ScGa2Al3N6 (space group C2/m, monoclinic) by PBEsol -> average volume per atom 9 Å^3/atom
Hg3SeTe2 (space group C222_1, orthorhombic) by Stillinger-Weber (force field) -> average volume per atom 32 Å^3/atom
rutile-type IrO2, -1.5% uniaxial deformation along [001] by PBEsol -> average volume per atom 10 Å^3/atom [experiment: unstrained IrO2 (P42/mnm): volume 10.68 Å³/atom (diffraction)]
ordered Si0.125Ge0.875 (space group I-42m, tetragonal) by PBEsol (remark: doubtful: it includes the strain energy of another functional's geometry) -> formation enthalpy 0.0 eV atom⁻¹
hcp Ti, +4.5% uniaxial deformation along [11-20], cell otherwise fixed by GFN1-xTB (tight binding) -> energy difference ΔE with respect to the unstrained lattice 29.24 meV atom⁻¹, uniaxial tensile stress (negative in compression) 9.091 GPa
PbTiO3 (space group P4mm, tetragonal) by PBEsol -> formation enthalpy -2.4 eV atom⁻¹ [experiment: formation enthalpy -1198.7 kJ/mol (macedonite, 298.15 K)]
cubic LaAlO3 (space group Pm-3m, cubic), -2% uniaxial deformation along [110] by PBE (remark: doubtful) -> hole effective mass m_h* harmonically averaged over directions 0.923 m0
BaTiO3 (space group C222_1, orthorhombic) by SevenNet-l3i5+D3(BJ) (machine-learned potential) -> average volume per atom 13 Å^3/atom [experiment: BaTiO3 (R3m): volume 12.83 Å³/atom (diffraction)]
CuI, two-dimensional (2D) nanosheet, -1.5% in-plane uniaxial strain perpendicular to the shortest lattice vector by HSEsol -> calculated min. direct gap 3.338 eV
In3GaP4 (space group R3m) by PET-OMat-S (machine-learned potential) -> lowest ω_opt(Γ) (< 0 if imaginary) 45.33 cm⁻¹
MnAl (space group Pm-3m, cubic) by vdW-DF-cx -> average volume per atom 12 Å^3/atom
GeSi13 (space group R3m, rhombohedral), -2% isotropic strain within the (0001) plane by Tersoff (force field) -> average volume per atom 20 Å^3/atom
Hf2ZrCN2 (space group P-3m1) by PBEsol -> average volume per atom 12 Å^3/atom
WMo3S4Se4 (space group Pm, monoclinic) by rev-vdW-DF2 -> hole effective mass m_h* harmonically averaged over directions 0.924 m0
LiCdPO4 (space group I-4, tetragonal), ε_biax = +1.6% in the (110) plane, all other strains zero by PBE -> average nearest-neighbor distance 1.726 Å, shortest Cd–neighbor distance in the first coordination shell 2.239 Å, longest Cd–neighbour distance in the first coordination sphere 2.242 Å
Y2Co2AlAs (space group P4mm, tetragonal) by PBE -> density of states within about 0.2 eV of the Fermi energy 0.852 states/eV per atom, electron spin polarization in an energy window around E_F 29.47 %, maximum site-projected spin moment 0.325 Bohr magnetons
YSc2Al2N5 (space group R3m, rhombohedral) by PBE -> average volume per atom 11 Å^3/atom
VNb2MoSi8 (space group P4/mmm, tetragonal) by PET-OMat-S (machine-learned potential) (remark: without LO-TO splitting) -> highest-frequency Γ mode without LO–TO splitting 389 cm⁻¹
PdCu7In4 (space group P-3m1, trigonal), -0.5% uniaxial deformation along [11-20] by PBEsol -> lattice parameter a 4.355 Å, c-axis lattice parameter 10.83 Å, D_calc 9.474 g/cm³, average nearest-neighbor distance 2.612 Å, shortest Cu–neighbor distance in the first coordination shell 2.582 Å, longest Cu–neighbour distance in the first coordination sphere 3.203 Å
FeCo2Pt (space group Pmm2, orthorhombic) by AM05 -> density of states within about 0.2 eV of the Fermi energy 0.914 states/eV per atom, electron spin polarization in an energy window around E_F -55.00 %, maximum site-projected spin moment 2.729 Bohr magnetons
body-centered cubic Rb, +3% uniaxial deformation along [001] by WC -> density of states within about 0.2 eV of the Fermi energy 0.885 states/eV per atom, mean magnitude of the group velocity on the Fermi surface 7.313 10⁵ m/s
CoAg (space group P-6m2, hexagonal) by EAM (force field) -> modulus of rigidity (Hill average) 45.85 GPa, Young's modulus (Voigt–Reuss–Hill average) 124.3 GPa, elastic stiffness constant C11 225.9 GPa, elastic stiffness constant C12 130.1 GPa, elastic stiffness constant C13 95.93 GPa, elastic stiffness constant C33 202.2 GPa
PbHgTe2 (space group P3m1, trigonal) by PET-MAD-S 1.6 (machine-learned potential) -> elastic stiffness constant C11 41.51 GPa, elastic stiffness constant C12 22.46 GPa, elastic stiffness constant C13 19.85 GPa, elastic stiffness constant C33 42.75 GPa, elastic stiffness constant C44 -7.64 GPa
Zr3CN (space group R3c, rhombohedral) by PBE -> lattice parameter a 5.712 Å, c-axis lattice parameter 15.96 Å, D_calc 6.621 g/cm³, average nearest-neighbor distance 2.286 Å, shortest Zr–neighbor distance in the first coordination shell 2.281 Å, longest Zr–neighbour distance in the first coordination sphere 2.338 Å
In4NPSb2 (space group R3m), at 1 GPa by r2SCAN -> average volume per atom 27 Å^3/atom
BaCaHf2O6 (space group P4/mmm) by PBE -> calculated electronic band gap 3.6 eV
MnCoNi6 (space group R-3m, rhombohedral) by PBEsol -> lattice parameter a 3.929 Å, c-axis lattice parameter 19.23 Å, D_calc 9.030 g/cm³, average nearest-neighbor distance 2.391 Å
VSnSe4, two-dimensional (2D) nanosheet by WC (remark: doubtful) -> magnetic moment 0.1 μB per atom
TiTaSi2 (space group P-6m2, hexagonal), +2.4% uniaxial deformation along [001] by PBE -> average volume per atom 16 Å^3/atom
YAlIn2N4 (space group Pmm2) by MACE-MPA-0 (machine-learned potential) (remark: without LO-TO splitting) -> highest-frequency Γ mode without LO–TO splitting 574 cm⁻¹
ordered AlSb0.25As0.75 (space group P-43m, cubic), +1.5% isotropic strain within the (001) plane by PBE -> energy difference ΔE with respect to the unstrained lattice 3.302 meV atom⁻¹, mean in-plane stress (negative in compression) 1.401 GPa
antiperovskite Ca3NBi (space group Pm-3m) by LDA -> calculated min. direct gap 0.274 eV